DFT results

According to PBE+D3, a sheet of Al2TeSe (remark: doubtful) has an electron affinity (EA) of 3.67 eV. According to HSE06@PBE, the (010) surface of orthorhombic Ge2N2O (Cmc21) (film thickness 5.8 Å) has an electron affinity (EA) of 4.49 eV. According to HSE, the (010) surface of ZnCd2Hg3S3Te3 (Cm) (6.5 Å film) has an electron affinity (EA) of 4.07 eV. At the HSEsol level, mercury incorporated on the indium sublattice in a sheet of InTe (1 of 18 replaced) (remark: doubtful) shows an electron affinity (EA) of 5.26 eV. According to r²SCAN, a sheet of In6Te3SeS2 (remark: doubtful) has an electron affinity (EA) of 4.08 eV. According to HSE, the (11-20) surface of rhombohedral Al4P3As (R3m) (film thickness 7.8 Å) has an electron affinity (EA) of 4.13 eV. According to GGA-PBEsol, the (001) surface of monoclinic TaNSe (P21/c) (film thickness 5.6 Å) has an electron affinity (EA) of 5.34 eV. At the PBE+D3(BJ) level, a sheet of Bi4Sb2Te9 (C2/m) (1 layer) shows an electron affinity (EA) of 4.28 eV. According to GGA-PBEsol, the (001) surface of monoclinic WTiO4 (P21/c) (film thickness 4.9 Å) has an electron affinity (EA) of 4.44 eV. According to GGA-PBEsol, the (010) surface of orthorhombic GeSiO4 (Cmmm) (film thickness 12.4 Å) has an electron affinity (EA) of 5.91 eV. According to PBE+D3, the (110) surface of orthorhombic SnSiO4 (C2221) (film thickness 5.1 Å) has an electron affinity (EA) of 5.84 eV. According to GGA-PBEsol, the (001) surface of PbCl2-type ThS2 (Pnma) (film thickness 12.8 Å) has an electron affinity (EA) of 3.68 eV. According to PBEsol+D3(BJ), the (010) surface of orthorhombic CaZn3O4 (Amm2) (film thickness 11.8 Å) has an electron affinity (EA) of 4.01 eV. At the GGA-PBEsol level, the (110) surface of rutile SnO2 (P42/mnm) (13.5 Å film) shows an electron affinity (EA) of 6.72 eV. As measured, SnO2 (P42/mnm) has an electron affinity of 4.8 eV. At the LDA level, the (001) surface of rocksalt NaF (film thickness 4.5 Å) shows an electron affinity (EA) of 1.33 eV. At the WC level, a nanosheet of Bi2Sb2SeS3Te2 shows an electron affinity (EA) of 4.89 eV. According to GGA-PBEsol, the (110) surface of zinc-blende ZnSe (F-43m) (10.0 Å film) has an electron affinity (EA) of 3.87 eV. Experimentally, it has an electron affinity of 4.12 eV ((110) face, photoemission ionisation energy minus band gap). At the PBE0 level, the (110) surface of cubic CsLiCrO4 (F-43m) (film thickness 11.6 Å) (remark: doubtful) shows an electron affinity (EA) of 3.09 eV. At the HSE level, the (11-20) surface of delafossite CuInO2 (R-3m) (film thickness 10.1 Å) shows an electron affinity (EA) of 3.88 eV. At the GGA-PBE level, a nanosheet of orthorhombic WMoO6 (Pmn21) (2-layer-thick film) shows an electron affinity (EA) of 6.96 eV. At the LDA level, a sheet of BAs (P63/mmc) (2 layers) shows an electron affinity (EA) of 4.98 eV. According to GGA-PBEsol, the (001) surface of tetragonal AlSc2N3 (I4/mmm) (film thickness 19.6 Å) has an electron affinity (EA) of 2.82 eV. At the HSEsol level, the (11-20) surface of rhombohedral MgZn4S5 (R3m) (film thickness 7.8 Å) shows an electron affinity (EA) of 3.10 eV. According to GGA-PBEsol, the (11-20) surface of trigonal InGaNSb (P3m1) (film thickness 3.9 Å) has an electron affinity (EA) of 3.59 eV. According to LDA, the (010) surface of thenardite (Na2SO4) (film thickness 7.3 Å) has an electron affinity (EA) of 2.18 eV. At the HSE06@PBE level, a sheet of PbO (P4/nmm) (4 layers) shows an electron affinity (EA) of 2.56 eV. At the GGA-PBEsol level, the (010) surface of monoclinic Ge2BiSbTe5 (Cm) (film thickness 12.1 Å) shows an electron affinity (EA) of 4.10 eV. At the HSE06@PBE level, a nanosheet of trigonal InGaSe2 (P3m1) (3-layer-thick film) (remark: doubtful) shows an electron affinity (EA) of 4.25 eV. At the HSE06@PBE level, the (010) surface of SnGeS2 (Cm) (5.9 Å film) shows an electron affinity (EA) of 3.74 eV. According to PBE+D3(BJ), a nanosheet of monoclinic Hf2Se3S3 (Pm) (2-layer-thick film) (remark: doubtful) has an electron affinity (EA) of 5.59 eV. At the PBE+D3(BJ) level, a nanosheet of rhombohedral InGaSSe (R3m) (3-layer-thick film) (remark: doubtful) shows an electron affinity (EA) of 4.74 eV. According to r2SCAN+D4, the (001) surface of low cristobalite (SiO2) (film thickness 7.0 Å) has an electron affinity (EA) of 4.20 eV. In experiments on SiO2 (phase not stated), the electron affinity is 0.9 eV.